Simulation summary

- ordered KAgSe0.5Te0.5 (P4mm): PET-MAD-S 1.6 (machine-learned potential) elastic stiffness coefficient c44 11.85 GPa, Poisson's ratio (Hill) 0.291, vL (polycrystal) 3.093 km s⁻¹, shear sound speed (polycrystalline) 1.679 km s⁻¹, Debye temperature (elastic) 183.1 K
- LiCuSi (P-62m): SevenNet-0 (machine-learned potential) elastic stiffness coefficient c44 34.98 GPa, Poisson's ratio (Hill) 0.364, vL (polycrystal) 5.407 km s⁻¹, shear sound speed (polycrystalline) 2.501 km s⁻¹, Debye temperature (elastic) 349.3 K
- Cd2HgTe3 (I-4m2): PET-OMat-S (machine-learned potential) elastic stiffness coefficient c44 18.59 GPa, Poisson's ratio (Hill) 0.329, vL (polycrystal) 2.870 km s⁻¹, shear sound speed (polycrystalline) 1.448 km s⁻¹, Debye temperature (elastic) 145.6 K
- HfTaB2 (P4/mmm), at the lattice parameters of HfTaC2: MACE-MPA-0 (machine-learned potential) elastic stiffness coefficient c44 93.38 GPa, Poisson's ratio (Hill) 0.309, vL (polycrystal) 6.503 km s⁻¹, shear sound speed (polycrystalline) 3.418 km s⁻¹, Debye temperature (elastic) 500.0 K
- LaLuAl2O6 (Fm-3m): GGA-PBEsol elastic stiffness coefficient c44 154.8 GPa, Poisson's ratio (Hill) 0.226, vL (polycrystal) 7.353 km s⁻¹, shear sound speed (polycrystalline) 4.377 km s⁻¹, Debye temperature (elastic) 663.6 K
- BeCdSi2P4 (I-4): PET-OMat-S (machine-learned potential) elastic stiffness coefficient c44 64.84 GPa, Poisson's ratio (Hill) 0.247, vL (polycrystal) 6.760 km s⁻¹, shear sound speed (polycrystalline) 3.917 km s⁻¹, Debye temperature (elastic) 483.6 K
- Mn3Co3Ni4 (P4mm): MACE-MPA-0 (machine-learned potential) elastic stiffness coefficient c44 127.7 GPa
- Mg2TiSiO6 (R3): MACE-MPA-0 (machine-learned potential) elastic stiffness coefficient c44 77.11 GPa, Poisson's ratio (Hill) 0.264, vL (polycrystal) 8.851 km s⁻¹, shear sound speed (polycrystalline) 5.015 km s⁻¹, Debye temperature (elastic) 776.0 K
- fcc Ir (Fm-3m): DFT-LDA elastic stiffness coefficient c44 293.1 GPa, Poisson's ratio (Hill) 0.244, vL (polycrystal) 5.671 km s⁻¹, shear sound speed (polycrystalline) 3.302 km s⁻¹, Debye temperature (elastic) 454.3 K [observed: C44 = 256 GPa (single crystal, 300 K), Poisson's ratio = 0.26 (fcc, 298 K, annealed), longitudinal speed of sound = 5285 m/s (polycrystal, 293 K), transverse speed of sound = 3050 m/s, or 3.05 km/s (fcc), Debye temperature = 420 K (calorimetric, limit T to 0 K)]
- LiPdZn2 (Fm-3m), pressure: 5 GPa: GGA-PBEsol elastic stiffness coefficient c44 82.47 GPa, Poisson's ratio (Hill) 0.382
- ordered CuCd0.5Zn0.5O2 (P4/mmm): SevenNet-l3i5 (machine-learned potential) elastic stiffness coefficient c44 57.69 GPa, Poisson's ratio (Hill) 0.364, vL (polycrystal) 5.613 km s⁻¹, shear sound speed (polycrystalline) 2.595 km s⁻¹, Debye temperature (elastic) 393.5 K
- wurtzite InSb (P63mc): GGA-PBE (remark: doubtful) elastic stiffness coefficient c44 15.39 GPa, Poisson's ratio (Hill) 0.290, Vickers hardness HV from an empirical formula 2.709 GPa, vL (polycrystal) 3.356 km s⁻¹, shear sound speed (polycrystalline) 1.826 km s⁻¹, Debye temperature (elastic) 182.8 K [observed: InSb (F-43m): Poisson's ratio = 0.298 (isotropic average of measured elastic constants), Knoop hardness = 220 kgf/mm² (25 g load, orientation-dependent), longitudinal speed of sound = 3.59 km/s (293 K), transverse speed of sound = 1.91 km/s (293 K), Debye temperature = 203 K]
- ordered Ge1.5Si1.5N4 (R3): PET-OMAD-S (machine-learned potential) elastic stiffness coefficient c44 100.8 GPa, Poisson's ratio (Hill) 0.278, Vickers hardness HV from an empirical formula 17.53 GPa, vL (polycrystal) 8.957 km s⁻¹, shear sound speed (polycrystalline) 4.966 km s⁻¹, Debye temperature (elastic) 753.6 K
- Y4AgHg2Ga (R-3m): MACE-MPA-0 (machine-learned potential) elastic stiffness coefficient c44 21.00 GPa, Poisson's ratio (Hill) 0.326, vL (polycrystal) 3.487 km s⁻¹, shear sound speed (polycrystalline) 1.771 km s⁻¹, Debye temperature (elastic) 202.8 K
- RuCoPtAl3 (P4mm): PET-OMat-S (machine-learned potential) elastic stiffness coefficient c44 102.1 GPa
- Ru2Ni5Ge2Si2 (P3m1): MACE-MPA-0 (machine-learned potential) elastic stiffness coefficient c44 23.98 GPa, Poisson's ratio (Hill) 0.392, vL (polycrystal) 5.190 km s⁻¹, shear sound speed (polycrystalline) 2.190 km s⁻¹, Debye temperature (elastic) 314.4 K